With r²SCAN+D3(BJ), we obtain for orthorhombic In3Ga3P4As2 (No. 25) a theoretical largest energy gap near the Fermi level of 1.002 eV and a theoretical energy separation between the highest filled and lowest empty states of 1.002 eV.
Calculations on orthorhombic Al2O3 (No. 60) with r²SCAN yield an atomic volume of 8.3 Å³ per atom. As measured, Al2O3 (R-3c) has a volume of 8.49 Å³/atom (298 K, diffraction).
Calculations on S substituting for O in Li6CoO4 (P42/nmc) (1 in 16) with DD-RSH-CAM yield a theoretical largest energy gap near the Fermi level of 6.013 eV, a theoretical energy separation between the highest filled and lowest empty states of 6.013 eV, a total spin moment per cell of 12 μ_B and a maximum spin magnetic moment on a single atom of 2.723 μ_B.
Calculations on the (110) surface of MgPtPdAl (F-43m) (13.1 Å film) with r²SCAN+SOC (remark: doubtful: it includes the strain energy of another functional's geometry) yield a surface energy of 1.26 J/m^2.
With r²SCAN, we obtain for LaNi2SbC (Cmcm) a ΔE_f of -0.40 eV/atom.
Calculations on monoclinic Hf4S7Se (No. 8) with rev-vdW-DF2 (remark: doubtful: it includes the strain energy of another functional's geometry) yield a ΔE_f of -1.76 eV/atom.
With r²SCAN, we obtain for the point defect O_{N} (site 3 of 8) in monoclinic GaAl3B4N8 (No. 8) (on 1 of 16 sublattice sites) (remark: doubtful: the cells may differ in a second way, such as a distortion that only some of them made, so their differences needn't come from the stated change) a substitution energy of 0.42 eV.
With r²SCAN-L, we obtain for Zr6GeSb2 (P-62m) (remark: doubtful: it includes the strain energy of another functional's geometry) a ΔE_f of -0.72 eV/atom.
With GGA-PBEsol, we obtain for the point defect Mg_{Bi} in tetragonal BaAu2Bi4 (No. 136) (6.25% Mg substitution) an electronic DOS in a window of about ±0.4 eV centered on the Fermi energy of 0.418 states/eV per atom.
Calculations on a tetragonal Fe4CoPt3(100) slab (No. 139) (3.8 Å thick film) with GGA-PBEsol yield a magnetic moment per atom of 1.91 μ_B/atom.
Calculations on the (001) surface of Al4Si (I4/m) (14.1 Å film) with r²SCAN yield a ⟨d_NN⟩ of 2.746 angstrom, a film thickness (nucleus to nucleus) of 11.94 angstrom and a closest atom–atom distance of 2.697 angstrom.
Calculations on monoclinic Y3GeTe2 (No. 12) with PET-OMat-S (machine-learned potential) yield a Voigt–Reuss–Hill shear modulus of 33.85 GPa, a Hill-averaged Young's modulus of 85.15 GPa, a Hill-averaged Poisson ratio of 0.258, a longitudinal sound velocity v_l (polycrystalline) of 4.223 km s⁻¹, a speed of sound (shear waves, polycrystal) of 2.413 km s⁻¹ and a Debye characteristic temperature from elastic data of 261.9 K.